DFT results

Nb2Co3Al3 (space group P4mm) (uniaxial [110] strain of +0.75%) was studied in DFT (r2SCAN), where its V/N equals 13.7 Å3/atom.

RbPbCl3 (space group R-3) was studied in hybrid DFT (HSE06), where its V/N equals 37.2 Å3/atom.

pyrite-type SiO2 (space group Pa-3) was studied in vdW-DF3-opt1, where its V/N equals 7.4 Å3/atom. Measurements on SiO2 (P3221) find a volume of 12.54 Å³/atom (diffraction).

V4Al (space group Fmmm) was studied in PET-OMat-S (machine-learned potential), where its V/N equals 13.8 Å3/atom.

Within PET-OMat-S (machine-learned potential), Na2ZnBr4 (space group Cmmm) is found to have a V/N of 29.5 Å3/atom. Measurements on Na2ZnBr4 (Pnma) find a volume of 29.81 Å³/atom (diffraction).

BaPdAgBiSb (space group Pma2) was studied in DFT (r2SCAN), where its V/N equals 26.8 Å3/atom.

Within PET-MAD-S 1.6 (machine-learned potential), C11b Cr2Al (uniaxial [100] strain of +2%) is found to have a V/N of 12.5 Å3/atom.

PbOsF6 (space group R-3m) was studied in hybrid DFT (HSE06), where its V/N equals 14.1 Å3/atom.

Within DFT (r2SCAN), K2SnF6 (space group P-3m1) is found to have a V/N of 15.2 Å3/atom.

Within hybrid DFT (HSE06), BaSr5ZrO8 (space group Immm) is found to have a V/N of 18.0 Å3/atom.

Ge3STe2 (space group Cm) was studied in N12, where its V/N equals 25.0 Å3/atom.

KO (space group Cmce) (uniaxial [100] strain of +1.5%) was studied in DFT (PBEsol), where its V/N equals 18.7 Å3/atom. Experiment gives unstrained KO (Cmce) a volume of 19.10 Å³/atom (diffraction).

Within SevenNet-0 (machine-learned potential), Zr6CAs (space group R-3) is found to have a V/N of 20.0 Å3/atom.

SiSe (space group C2/m) was studied in rVV10, where its V/N equals 26.4 Å3/atom.

Ni3Au3Ga2 (space group Pmmm) was studied in DFT (PBEsol), where its V/N equals 13.7 Å3/atom.

Nb2Sn (space group I4/mmm) was studied in DFT (PBEsol), where its V/N equals 18.7 Å3/atom.

Within PET-OMat-S (machine-learned potential), Ca2BiScS5 (space group Cmc21) (6 GPa) is found to have a V/N of 21.5 Å3/atom.

ordered Hf1.5Ti0.5BiAs (space group P3m1) was studied in DFT (PBEsol), where its V/N equals 21.2 Å3/atom.

Within DFT (r2SCAN), A15 Nb3Sn (space group Pm-3n) (-1% biaxial strain in the (110) plane) is found to have a V/N of 18.6 Å3/atom. Measurements on unstrained Nb3Sn (Pm-3n) find a volume of 18.33 Å³/atom (diffraction).

Within MEAM (force field), TiNi5 (space group Cmmm) (biaxially strained by +1.5% in the (001) plane) is found to have a V/N of 11.8 Å3/atom.

Within hybrid DFT (HSE06), CuIr7 (space group Fm-3m) is found to have a V/N of 13.8 Å3/atom.

In2Al4N3As3 (space group Cm) was studied in DFT (r2SCAN), where its V/N equals 17.5 Å3/atom.

Within DFT (PBEsol), RbAgHgSe2 (space group I-4m2) is found to have a V/N of 26.4 Å3/atom.

Within HISS, Sr6IrO (space group P-31m) is found to have a V/N of 40.5 Å3/atom.